First-principles data

An arsenic dopant on a phosphorus site (AsP) in FePO4 (C2, No. 5) (1 out of 4) was studied in DFT-PBEsol, where its a-axis length equals 7.357 Å, its length of lattice vector b equals 7.713 Å, its cell length c equals 5.203 Å, its mean distance between the dopant and its 4 nearest neighbours equals 1.696 Å and its volume change per atom equals 1.412 %.

Within DFT-r2SCAN, Na5MoNO4 (Cmcm, No. 63) is found to have an a-axis length of 9.765 Å, a length of lattice vector b of 5.772 Å and a cell length c of 10.65 Å.

TiO2(B) (C2/m, No. 12) was studied in DFT-PBEsol, where its a-axis length equals 12.16 Å, its length of lattice vector b equals 3.730 Å and its cell length c equals 6.533 Å. As measured, TiO2 (C2/m) has a = 12.197, b = 3.754, c = 6.535 Å (on the paper's own axes).

Within DFT-PBEsol, La3BiO6 (R-3, No. 148) is found to have an a-axis length of 10.18 Å and a cell length c of 11.87 Å.

Within DFT-r2SCAN, ScTe (P63/mmc, No. 194) is found to have an a-axis length of 4.132 Å and a cell length c of 13.74 Å. As measured, ScTe (P63/mmc) has a = 4.097, c = 13.602 Å (293 K, diffraction).

Br substituting for S (site 1 of 2) in Ga8TeSe5S2 (P1) (1 in 4) was studied in r²SCAN+D3(BJ), where its a-axis length equals 3.789 Å, its length of lattice vector b equals 6.518 Å, its cell length c equals 16.64 Å, its mean distance between the dopant and its 3 nearest neighbours equals 2.781 Å and its volume change per atom equals 1.334 %.

A silver dopant on a palladium site (AgPd) in PdAl2 (Pnma, No. 62) (1 out of 8) was studied in DFT-r2SCAN, where its a-axis length equals 5.551 Å, its length of lattice vector b equals 4.111 Å, its cell length c equals 8.073 Å, its mean distance between the dopant and its 12 nearest neighbours equals 2.819 Å and its volume change per atom equals 2.904 %.

CsPO2H2 (Pnma, No. 62) was studied in DFT-HSE06, where its a-axis length equals 8.700 Å, its length of lattice vector b equals 6.675 Å, its cell length c equals 8.114 Å, its mass density equals 2.789 g/cm^3, its mean nearest-neighbour distance equals 1.724 Å and its minimum interatomic distance equals 1.422 Å. As measured, CsPO2H2 (Pnma) has a = 8.378, b = 6.627, c = 7.917 Å (298 K, diffraction, on the paper's own axes).

TiP2S6 (R3, No. 146) was studied in HSE06+D3, where its a-axis length equals 5.997 Å, its cell length c equals 19.70 Å, its mass density equals 2.453 g/cm^3, its mean nearest-neighbour distance equals 2.066 Å and its average spacing between neighboring layers equals 6.568 Å.

Within DFT-r2SCAN, a calcium dopant on a cadmium site (CaCd) in chalcopyrite CdSiAs2 (1 out of 8) is found to have an a-axis length of 5.996 Å, a cell length c of 10.81 Å, a mean distance between the dopant and its 4 nearest neighbours of 2.776 Å and a volume change per atom of 1.442 %.

Within DFT-r2SCAN, a cadmium dopant on a zinc site (CdZn) (site 1 of 3) in Hg2Zn3Se5 (Cm, No. 8) (1 out of 9) is found to have an a-axis length of 7.199 Å, a length of lattice vector b of 4.157 Å, a cell length c of 17.34 Å, a mean distance between the dopant and its 4 nearest neighbours of 2.651 Å and a volume change per atom of 1.585 %.

Zr4NiP (P4/mcc, No. 124) was studied in DFT-r2SCAN, where its a-axis length equals 6.449 Å, its cell length c equals 5.352 Å, its mass density equals 6.782 g/cm^3, its mean nearest-neighbour distance equals 2.729 Å and its minimum interatomic distance equals 2.676 Å.

Within DFT-r2SCAN, a cadmium dopant on a chromium site (CdCr) in Cr3Si (Pm-3n, No. 223) (1 out of 24) is found to have an a-axis length of 4.518 Å, a mean distance between the dopant and its 14 nearest neighbours of 2.689 Å and a volume change per atom of 2.604 %.

A tellurium dopant on a sulfur site (TeS) in ZrPS (C2/m, No. 12) (1 out of 10) was studied in DFT-r2SCAN, where its a-axis length equals 6.109 Å, its length of lattice vector b equals 12.51 Å, its cell length c equals 3.588 Å, its mean distance between the dopant and its 4 nearest neighbours equals 2.811 Å and its volume change per atom equals 1.994 %.

Within DFT-r2SCAN, a potassium dopant on a strontium site (KSr) in orthorhombic perovskite SrSnO3 (Pnma, No. 62) (1 out of 8) is found to have an a-axis length of 5.729 Å, a length of lattice vector b of 8.097 Å, a cell length c of 5.738 Å, a mean distance between the dopant and its 8 nearest neighbours of 2.822 Å and a volume change per atom of 0.403 %.

Within DFT-r2SCAN, a tin dopant on an arsenic site (SnAs) in SrCuAs (P63/mmc, No. 194) (with 6.25% tin) is found to have an a-axis length of 4.256 Å, a cell length c of 8.642 Å, a mean distance between the dopant and its 3 nearest neighbours of 2.559 Å and a volume change per atom of 1.293 %.